Calculated properties

formula & space group & system & method & remark & result & expt. \\
\hline
FeNi & #221 & - & WC & - & magnetic moment per atom 1.76 μB per atom & Fe0.5Ni0.5 (alloy, Fm-3m): saturation moment per atom = 1.65 μB (magnetisation) \\
ZnSnO2 & #99 & 2 GPa & PBE+D3(BJ) & - & cell parameter a 3.850 Å; cell parameter along the c axis 4.184 Å; D_calc 5.785 g/cm3; average nearest-neighbor distance 2.063 Å; shortest O–neighbor distance in the first coordination shell 2.012 Å; longest O bond length in the first coordination shell 2.217 Å & - \\
LiCu2Zn & #123 & - & optB86b-vdW & - & electronic density of states near the Fermi level (within about 0.2 eV) 0.286 states/eV per atom; mean carrier speed at the Fermi energy 10.33 10⁵ m/s & - \\
LuSc3Ga2Al2O12 & R3 & +2.4% uniaxial strain along [0001] & GGA-PBE & - & mean transverse strain ε_trans -0.423 % & - \\
Ta2Nb2CN3 & #123 & 8 GPa & GGA-PBEsol & - & electronic density of states near the Fermi level (within about 0.2 eV) 0.449 states/eV per atom & - \\
sodium bismuth tetrafluoride & #166 & - & rev-vdW-DF2 & doubtful: it includes the strain energy of another functional's geometry & E_form -2.57 eV/atom & - \\
Mg2HfZrO6 & P4/mmm & - & GGA-PBE & doubtful & harmonic average of the effective mass of holes over crystal directions 1.870 m0 & - \\
W4S5Se3 & P3m1 & -1% biaxial strain in the (0001) plane & AM05 & - & harmonic average of the effective mass of holes over crystal directions 0.927 m0 & - \\
AuP2SbSe6 & #5 & in the AgP2SbSe6 lattice & DFT-LDA & - & harmonic average of the effective mass of holes over crystal directions 0.566 m0 & - \\
calcite-type FeBO3 & R-3c & spins ferromagnetic & r²SCAN & - & cell parameter a 4.645 Å; cell parameter along the c axis 14.48 Å; D_calc 4.221 g/cm3; average nearest-neighbor distance 1.510 Å & FeBO3 (R-3c): a = 4.626, c = 14.493 Å (diffraction); FeBO3 (trigonal, R-3c): density = 4.28 g/cm³ (298 K, X-ray density) \\
Ga2AlAs3 & #156 & biaxially strained by -2.25% in the (0001) plane, cell otherwise fixed & GFN1-xTB (tight binding) & - & strain energy 11.29 meV/atom; average in-plane stress (σxx + σyy)/2 (tensile > 0) -3.719 GPa & - \\
TaVN2 & P-6m2 & at 6 GPa & r²SCAN & - & cell volume per atom 9.6 Å³ per atom & - \\
Na2MnZnBi2 & #115 & - & GGA-PBE & - & E_form -0.15 eV/atom & - \\
InGaAl2N4 & #6 & +1.5% strain along [100], no Poisson relaxation & HSE06@PBE & - & computed minimum direct band gap 2.716 eV & - \\
hafnium zirconate & #115 & (001) in-plane biaxial strain of -1% & HSE06@PBE & - & computed band-gap energy 6.35 eV & - \\
GaAlPSb & #160 & - & MACE-MPA-0 (machine-learned potential) & - & compression modulus 59 GPa & - \\
TlVC2 & #160 & - & PET-MAD-S 1.6 (machine-learned potential) & without LO-TO splitting & highest-frequency Γ mode without LO–TO splitting 770 cm⁻¹ & - \\
Ta4WVC6 & #156 & (0001) in-plane biaxial strain of -2.4% & GGA-PBE & - & cell parameter a 3.053 Å; cell parameter along the c axis 15.50 Å; D_calc 13.68 g/cm3; average nearest-neighbor distance 2.174 Å; shortest V–neighbor distance in the first coordination shell 2.118 Å; longest V bond length in the first coordination shell 2.123 Å & - \\
Th2Ag & #140 & in the Th2Cu lattice & SevenNet-0 (machine-learned potential) & without LO-TO splitting & highest-frequency Γ mode without LO–TO splitting 167 cm⁻¹ & - \\
Zn4SiGe3N8 & #1 & +2.4% strain along [010], no Poisson relaxation & GGA-PBE & - & computed band-gap energy 1.71 eV & - \\
M'-lutetium orthotantalate & #13 & +1% strain applied along the [010] axis & GGA-PBE & - & conduction-band effective mass 2.00 m0 & - \\
Mo2Pt2Cu & #107 & - & GGA-PBE & - & E_form -0.17 eV/atom & - \\
BAlAsN & P3m1 & - & DFT-LDA & - & E_form -0.70 eV/atom & - \\
Y3GaO6 & #36 & +1% strain along [001], no Poisson relaxation & GGA-PBEsol & - & strain energy 1.086 meV/atom; uniaxial stress (tension positive) 3.012 GPa & - \\